crystal; symmetry; case; functional; remark; maximum zone-center phonon frequency (no LO-TO splitting) [cm-1]; expt.
Se2S; C2; -; rVV10; "doubtful: it relaxed to a cell whose proportions differ from the given one's by over 8%; without LO-TO splitting"; 286; -
Sc2SbSe; R-3m; -; DFT-r2SCAN; without LO-TO splitting; 232; -
Ag2InGaSeTe3; P1; at a pressure of 4 GPa; DFT-HSE06; without LO-TO splitting; 248; -
scandium indium aluminum nitride (Sc2InAl2N5); R-3m; -; PET-MAD-S 1.6 (machine-learned potential); without LO-TO splitting; 728; -
strontium yttrium oxide (Sr3YO); Pm-3m; -; DFT-PBEsol; without LO-TO splitting; 177; -
iron diarsenide; Pnnm; -; DFT-r2SCAN; without LO-TO splitting; 338; -
Sn3S3Se2Te; P3m1; -; rVV10; without LO-TO splitting; 298; -
strontium silver oxide (SrAgO2); P4/mmm; +1.6% uniaxial deformation along [001], cell otherwise fixed; DFT-HSE06; without LO-TO splitting; 557; -
rock-salt NaBr; Fm-3m; -; DFT-PBEsol; without LO-TO splitting; 137; NaBr (Fm-3m): highest zone-centre phonon = 135 cm⁻¹ (film, far-infrared transmission)
mercury hafnium titanium nitride (Hg3HfTi2N6); C2/m; -; DFT-PBEsol; without LO-TO splitting; 738; -
vanadium gallium oxide (V3GaO6); R3; with the lattice vectors of ScV3O6; MACE-MPA-0 (machine-learned potential); without LO-TO splitting; 609; -
HfTi2Ru; P4/mmm; -; PET-OMat-S (machine-learned potential); without LO-TO splitting; 285; -
InAg2Sb; Pmmm; -; DFT (LDA); "doubtful: it relaxed to a cell whose proportions differ from the given one's by over 8%; without LO-TO splitting"; 153; -
K3AuSeS; R3c; -; DFT-r2SCAN; without LO-TO splitting; 338; -
ordered Ga0.5Al0.5N; Pmmn; shear strain of +1.5% between the [010] and [001] directions; DFT-PBEsol; without LO-TO splitting; 675; -
lithium osmium chloride (Li2OsCl6); R-3; -; rVV10; without LO-TO splitting; 326; -